Simulation summary

formula & space group & system & method & remark & result & observed \\
\hline
Ag$_{2}$HgSiSe$_{4}$ & I$\bar{4}$2m, no. 121 & - & CAM-B3LYP & - & calculated minimum vertical band gap 3.450 eV & - \\
GaSH & Amm2 & - & HSEsol & - & calculated minimum vertical band gap 3.972 eV & - \\
NaScTi$_{2}$O$_{6}$ & R3, no. 146 & on the lattice of NaScPb2O6 & r²SCAN & - & calculated minimum vertical band gap 3.805 eV & - \\
Bi2Ge2O7 & Fd-3m & - & HSE & - & calculated minimum vertical band gap 4.494 eV & - \\
AuAlS$_{2}$ & R3m, no. 160 & - & r²SCAN50 & - & calculated minimum vertical band gap 4.931 eV; median photon energy of the optical transitions 9.246 eV & - \\
CsLaCdSe3 & Cmcm & on the lattice of CsLaCdTe3 & CAM-B3LYP & - & calculated minimum vertical band gap 5.552 eV & - \\
PbMgS$_{2}$ & Pmmn, no. 59 & - & HSE & - & calculated minimum vertical band gap 2.496 eV & - \\
ZnAl$_{2}$SiN$_{4}$ & Pm, no. 6 & - & HSE06@PBE & - & calculated minimum vertical band gap 4.015 eV & - \\
MgTl$_{2}$SiTeSe$_{3}$ & Cm, no. 8 & - & HSE & - & calculated minimum vertical band gap 1.008 eV; directional harmonic mean hole mass ⟨1/m$_{h}$*⟩⁻¹ 0.415 m_e; median photon energy of the optical transitions 4.511 eV & - \\
Sc$_{6}$SeTe$_{8}$ & P3m1, no. 156 & - & revPBE0 & - & calculated minimum vertical band gap 2.556 eV & - \\
InGa2BP4 & P-42m & - & r²SCAN & - & calculated minimum vertical band gap 1.062 eV & - \\
UAg$_2$F$_8$ & I4/mmm & - & HSE & - & calculated minimum vertical band gap 2.939 eV & - \\
Cs$_{3}$RbCl$_{4}$ & Im$\bar{3}$m, no. 229 & - & HSE06@PBE & - & calculated minimum vertical band gap 6.426 eV & - \\
MgZn3Hg2Te6 & C2 & +0.8% biaxial strain in the (001) plane & revM11 & - & calculated minimum vertical band gap 5.534 eV & - \\
Mg$_{2}$LaTaO$_{6}$ & R$\bar{3}$, no. 148 & +3% uniaxial strain along [11-20] & DD-RSH-CAM & - & calculated minimum vertical band gap 6.901 eV & - \\
C$_{27}$H$_{22}$N$_{2}$O & P$\bar{1}$, no. 2 & at 3 GPa & HSE06+D3(BJ) & - & calculated minimum vertical band gap 2.641 eV; directional harmonic mean hole mass ⟨1/m$_{h}$*⟩⁻¹ 1.841 m_e & - \\
LuScTa$_{2}$O$_{8}$ & P2, no. 3 & +1.5% biaxial strain in the (100) plane & LAK & - & calculated minimum vertical band gap 4.775 eV & - \\
monoclinic ZrO2 & P21/c & +3% shear strain between [010] and [100] & GW (G₀W₀@r²SCAN) & - & calculated minimum vertical band gap 5.358 eV & unstrained ZrO2 (monoclinic, P21/c): smallest direct gap = 5.3 eV (electron energy loss spectroscopy) \\
CsRbO$_{2}$ & C2/c, no. 15 & - & HSE & - & calculated minimum vertical band gap 3.300 eV; directional harmonic mean hole mass ⟨1/m$_{h}$*⟩⁻¹ 4.091 m_e & - \\
ZnHg3STe3 & Pmm2 & - & HSE & - & calculated minimum vertical band gap 0.180 eV & - \\
La$_{2}$ScGaO$_{6}$ & C2/m, no. 12 & on the lattice of La2ScAlO6 & HSE & - & calculated minimum vertical band gap 5.795 eV; directional harmonic mean hole mass ⟨1/m$_{h}$*⟩⁻¹ 1.165 m_e & - \\
CdSiP$_{2}$ & I$\bar{4}$2d, no. 122 & -2.4% uniaxial strain along [110], other dimensions held & evGW0@PBEsol & - & calculated minimum vertical band gap 1.875 eV & unstrained CdSiP2 (I-42d): smallest direct gap = 2.71 eV (300 K, reflectance spectra) \\
Cd$_{6}$HgTe$_{7}$ & R3m, no. 160 & - & WC & - & calculated minimum vertical band gap 0.388 eV & - \\
MoWO$_{6}$ & P4mm, no. 99 & -3% biaxial strain in the (001) plane & AM05 & doubtful: the gap is so narrow that the bands may be crossed or inverted & calculated minimum vertical band gap 0.086 eV & - \\